Calculated properties

We ran DFT-PBE on Heusler Ni2TiGa (Fm-3m) and found that its volume per atom is 12.8 Å³/atom. In the lab, it shows a volume of 12.71 Å³/atom (diffraction).
When CoSb3 skutterudite is calculated with B3LYP, the volume per atom is 24.2 Å³/atom. Measurements on CoSb3 (Im-3) find a volume of 23.69 Å³/atom (diffraction).
When NaCl-type RbBr is calculated with DFT-PBEsol, the volume per atom is 40.1 Å³/atom. In the lab, it shows a volume of 40.65 Å³/atom (diffraction).
We ran BEEF-vdW on cubic perovskite SrTiO3 and found that its volume per atom is 12.3 Å³/atom. When it is measured, the volume is 11.91 Å³/atom (diffraction).